DFT results

crystal & symmetry & expt. & method & result \\
\hline
α-GeSe & - & volume = 22.91 Å³/atom (diffraction) & r²SCAN+rVV10 & volume 23.7 Å³/atom \\
KMo₂TeF₅ & P4/mmm, #123 & - & r²SCAN+U & magnetic moment 0.67 μB/atom \\